Simulation summary

| crystal | symmetry | system | method | remark | result | experimental value |
|---|---|---|---|---|---|---|
| WMoSe3Te | P3m1 | -4.5% uniaxial strain along [1-100] | PBE+D3(BJ) | - | E_strained − E_unstrained 25.04 meV per atom; uniaxial stress σ (positive in tension) -8.738 GPa | - |
| Al2CaS4 | Fd-3m | - | DFT-PBE | - | CBM effective mass 0.52 mₑ | - |
| half-Heusler MnPdSb | - | nonmagnetic calculation | DFT (LDA) | doubtful | average DOS within approximately ±0.4 eV of the Fermi level 2.304 states/eV per atom | - |
| ordered SbCl1.5Br1.5 | Pm | at the lattice parameters of Ru2Cl3Br3 | DFT (r2SCAN) | - | calculated band gap 0.60 eV | - |
| TiSiO4 | F-43m | - | DFT (r2SCAN) | - | bulk modulus 122 GPa | - |
| ordered Zr0.5Hf0.5O2 | Cmmm | at the lattice parameters of ZrGeO4 | DFT-PBEsol | - | ⟨dNN⟩ 1.993 Å; mean distance d_avg of the 6 nearest atoms from the Hf site 2.002 Å | - |
| ZrSiTe | P4/nmm | -2% uniaxial deformation along [110] | r²SCAN+rVV10 | doubtful: it relaxed to a cell whose proportions differ from the given one's by over 8% | average volume per atom 22.3 Å3/atom | unstrained ZrSiTe (P4/nmm): volume = 21.58 Å³/atom (diffraction) |
| InScGaAlSe6 | R3 | - | DFT-PBEsol | doubtful | CBM effective mass 0.14 mₑ | - |
| B2 FeAl | - | P = 5 GPa | MEAM (force field) | - | average volume per atom 12.0 Å3/atom | FeAl (Pm-3m) at ambient pressure: volume = 12.32 Å³/atom (diffraction) |
| YIn3N4 | Cmmm | -0.75% (100) biaxial strain | DFT-PBE | - | unit-cell parameter a 6.740 Å; b-axis length 9.390 Å; cell parameter along the c axis 3.376 Å; calculated density 7.609 g/cm3; ⟨dNN⟩ 2.335 Å; minimum first-shell distance around N 2.299 Å | - |
| Ta4NbCr3C4 | Pm | - | DFT-PBEsol | - | average volume per atom 12.2 Å3/atom | - |
| ordered W0.5Mo0.5S1.5Se0.5 | P3m1 | +3% (0001) biaxial strain, out-of-plane dimension fixed | PBE+D3(BJ) | - | E_strained − E_unstrained 25.88 meV per atom; direction-averaged in-plane stress σip (positive for tension) 7.444 GPa | - |
| Cu2In3 | C2/m | at 5 GPa | PET-MAD-S 1.6 (machine-learned potential) | - | average volume per atom 18.0 Å3/atom | - |
| Ti2Mo2CN | I-4m2 | P = 12 GPa | RPBE | - | average DOS within approximately ±0.2 eV of the Fermi level 0.784 states/eV per atom | - |
| ordered SrZr0.5Ti0.5O3 | Amm2 | - | WC | - | enthalpy of formation -3.44 eV atom⁻¹ | - |
| La2RhCuSb4 | P-4m2 | - | PET-OMat-S (machine-learned potential) | without LO-TO splitting | maximum zone-center phonon frequency (no LO-TO splitting) 183 cm^-1 | - |
| Mo4SeTe7 | P3m1 | - | HSE06@PBE | - | calculated band gap 0.93 eV | - |
| BaPbTi2O6 | Pmm2 | +1.5% (100) biaxial strain | DFT-PBE | - | calculated smallest direct gap 2.730 eV | - |
| Ta2Nb2Mo2C3 | C2/m | +3% (001) biaxial strain | DFT-PBE | - | average DOS within approximately ±0.2 eV of the Fermi level 0.414 states/eV per atom | - |
| Ir11Ni | P-6m2 | P = 6 GPa | DFT-PBE | without LO-TO splitting | maximum zone-center phonon frequency (no LO-TO splitting) 258 cm^-1 | - |
| ordered TaW1.5Mo0.5N3 | P3m1 | - | PET-OMat-S (machine-learned potential) | - | average volume per atom 12.3 Å3/atom | - |
| ZrSnO4 | Cmmm | -2% (010) biaxial strain | DFT-PBEsol | doubtful | direction-averaged in-plane stress σip (positive for tension) -12.26 GPa | - |
| Cd6S5Se | Cm | +1% (001) biaxial strain | HSE06@PBE | - | calculated band gap 1.90 eV | - |
| anatase TiO2 | I41/amd | +3% biaxial strain in the (001) plane, other dimensions held | GFN1-xTB (tight binding) | - | calculated smallest direct gap 1.744 eV | unstrained TiO2 (anatase, I41/amd): smallest direct gap = 3.5 eV |
| InB3N3P | P3m1 | - | r²SCAN+D3(BJ) | - | average volume per atom 13.2 Å3/atom | - |
| PbSiGe2 | R3m | -2% uniaxial deformation along [1-100] | LAK | - | average DOS within approximately ±0.2 eV of the Fermi level 0.103 states/eV per atom | - |
| ordered W0.5Mo0.5O3 | I4/mmm | +1.5% (100) biaxial strain | SevenNet-l3i5 (machine-learned potential) | - | average volume per atom 14.6 Å3/atom | - |
| PtCoGeSi | Pmc21 | - | DFT (r2SCAN) | - | average DOS within approximately ±0.2 eV of the Fermi level 0.196 states/eV per atom | - |
| Pb2ZrGeO6 | Amm2 | - | DFT-PBEsol | - | CBM effective mass 0.59 mₑ | - |
| Pb3SeTe2 | P-3m1 | P = 1 GPa | DFT (r2SCAN) | - | calculated band gap 0.92 eV | - |
| InBN2 | R32 | at 12 GPa | rev-vdW-DF2 | - | average volume per atom 11.1 Å3/atom | - |
| NbMoRu6 | P4/mmm | +1% (001) biaxial strain | DFT (r2SCAN) | - | unit-cell parameter a 3.892 Å; cell parameter along the c axis 7.631 Å; calculated density 11.43 g/cm3; ⟨dNN⟩ 2.707 Å; minimum first-shell distance around Ru 2.692 Å; distance from Ru to its farthest first-shell neighbor 2.758 Å | - |